Crystal  Symmetry  System  Functional  Remark  Result  experimental value
ordered GaP0.5Sb0.5  No. 156  -  DFT (PBE)  -  computed E_gap 0.00 eV  -
RuCoGa2  No. 123  -  DFT (PBEsol)  without LO-TO splitting  ω_max(Γ) 242 1/cm  -
aluminium antimonide  No. 216  -1.5% strain applied along the [110] axis  PBE+D3  -  computed direct band gap 1.347 eV  unstrained AlSb (F-43m): smallest direct gap 2.3 eV
ScAuGe  No. 186  biaxially strained by +0.5% in the (0001) plane  DFT (PBEsol)  -  lattice parameter a 4.332 Å; c 6.760 Å; D_calc 9.509 g/cm^3; ⟨d_NN⟩ 2.669 Å; shortest Sc–neighbor distance in the first coordination shell 2.833 Å; maximum first-shell Sc–neighbour separation r_max 3.380 Å  unstrained ScAuGe (P63mc): a = 4.308, c = 6.846 Å (diffraction)
wurtzite AlN  P63mc  at 8 GPa  DFT (PBE)  -  lowest optical phonon frequency at Γ (imaginary shown as negative) 237.0 1/cm  -
NaYSe2  No. 166  biaxially strained by -0.8% in the (0001) plane  DFT (PBEsol)  -  lattice parameter a 4.053 Å; c 20.82 Å; D_calc 4.538 g/cm^3; ⟨d_NN⟩ 2.876 Å; shortest Se–neighbor distance in the first coordination shell 2.837 Å; maximum first-shell Se–neighbour separation r_max 2.993 Å  unstrained NaYSe2 (NaFeO2 type, R-3m): a = 4.118, c = 20.82 Å
B4P3N  P-43m  -  GFN1-xTB (tight binding)  -  hole conductivity effective mass (directional harmonic mean) 0.313 m_e; Voigt–Reuss–Hill shear modulus 159.8 GPa; VRH Young's modulus 376.9 GPa; ω_max(Γ) of the simulation cell 831.3 1/cm; ΔH_mix relative to BP (F-43m) and BN (F-43m) 303.7 meV atom⁻¹; ν_H 0.179  -
nickeline (nickel monoarsenide)  No. 194  biaxially strained by +2% in the (0001) plane  r2SCAN meta-GGA  -  phonon-limited basal-plane resistivity at room temperature 16.37 micro-ohm cm; phonon contribution to the c-axis resistivity at room temperature 17.95 micro-ohm cm; EPC constant λ 0.564; electronic mean free path ℓ at room temperature 5.564 nm  unstrained NiAs (niccolite, P63/mmc): resistivity 200 μΩ cm (natural mineral sample)